Calculated properties

compound; space group; system; method; remark; result; experiment
Tl₃AgTe₂; P2₁/c; -; r2SCAN; -; "theoretical widest gap near the Fermi level 0.878 eV; theoretical gap between filled and empty levels 0.878 eV"; -
ordered CuIn₀.₅Ga₀.₅Se₂; I4̄2m; -; HSE06; -; "theoretical widest gap near the Fermi level 0.857 eV; theoretical gap between filled and empty levels 0.857 eV"; -
Gd2SiO5; P21/c; N substituting for O (site 2 of 5), 1 in 20; r2SCAN; -; "theoretical widest gap near the Fermi level 2.847 eV; theoretical gap between filled and empty levels 1.331 eV"; undoped Gd2SiO5 (monoclinic, P21/c): band gap 5.95 eV (single crystal)
Al₄In₂P₃Sb₃; P3m1; Zn atom occupying an In lattice site (Zn_In) (next to 3 P and 1 Sb), on 1 of 8 sublattice sites; HSE06; -; "theoretical widest gap near the Fermi level 0.430 eV; theoretical gap between filled and empty levels 0.000 eV"; -
ordered Cd₀.₅Zn₀.₅S₀.₂₅Se₀.₇₅; Amm2; -; HSE06; -; "theoretical widest gap near the Fermi level 1.829 eV; theoretical gap between filled and empty levels 1.829 eV"; -
Li2HfBr6; P-31m; neutral F interstitial, 27-atom cell; optB88-vdW; -; "theoretical widest gap near the Fermi level 2.300 eV; theoretical gap between filled and empty levels 0.465 eV"; -
chalcopyrite ZnGeP₂; -; -; evGW0@r2SCAN; -; "theoretical widest gap near the Fermi level 1.982 eV; theoretical gap between filled and empty levels 1.982 eV"; band gap 2.2 eV
HfLaNO₂; I2₁2₁2₁; -; HSE06; -; "theoretical widest gap near the Fermi level 3.557 eV; theoretical gap between filled and empty levels 3.557 eV"; HfLaNO2 (Pnma): band gap 3.35 eV
Rb2KTlI4; P2/m; neutral Li interstitial, 32-atom cell; HSE06; -; "theoretical widest gap near the Fermi level 2.849 eV; theoretical gap between filled and empty levels 1.249 eV; net spin moment of the cell 1 μB; largest spin moment on one atom 0.226 μB"; -
tellurantimony (Sb₂Te₃); -; -; CAM-B3LYP; -; "theoretical widest gap near the Fermi level 2.342 eV; theoretical gap between filled and empty levels 2.342 eV"; band gap 0.28 eV
Pb₇S₂Se₅; C2/m; -; r2SCAN; -; "theoretical widest gap near the Fermi level 0.642 eV; theoretical gap between filled and empty levels 0.642 eV"; -
rhombohedral CdUO₄; -; Tl atom occupying a Cd lattice site (Tl_Cd), on 1 of 4 sublattice sites; PBEsol; doubtful: the moment doesn't fit the electron count, so bands are partly filled on this k-mesh; "theoretical widest gap near the Fermi level 1.141 eV; theoretical gap between filled and empty levels 0.000 eV"; -
chalcopyrite CdGeAs₂; -; Zr atom occupying a Cd lattice site (Zr_Cd), on 1 of 8 sublattice sites; HSE06; doubtful: the moment doesn't fit the electron count, so bands are partly filled on this k-mesh; "theoretical widest gap near the Fermi level 0.449 eV; theoretical gap between filled and empty levels 0.000 eV; net spin moment of the cell 1.75 μB; largest spin moment on one atom 0.785 μB"; undoped CdGeAs2 (chalcopyrite, I-42d): band gap 0.53 eV (298 K)
Ag2MnSnS4; I-4; Sb substituting for Sn, 1 in 4; HSE12s; -; "theoretical widest gap near the Fermi level 0.599 eV; theoretical gap between filled and empty levels 0.374 eV; net spin moment of the cell 1 μB; largest spin moment on one atom 4.506 μB"; undoped Ag2MnSnS4 (monoclinic): band gap 2.0 eV
BN; F4̄3m; As atom occupying a B lattice site (As_B), on 1 of 27 sublattice sites; WC; -; "theoretical widest gap near the Fermi level 3.535 eV; theoretical gap between filled and empty levels 0.000 eV"; undoped BN (cubic, F-43m): band gap 6.0 eV (uncertainty 0.5 eV, X-ray emission spectra)
Zn₅MgS₅Te; P3m1; neutral S antisite on the Te site (S_Te), periodic cell with 48 atoms; AM05; -; "theoretical widest gap near the Fermi level 0.666 eV; theoretical gap between filled and empty levels 0.666 eV"; -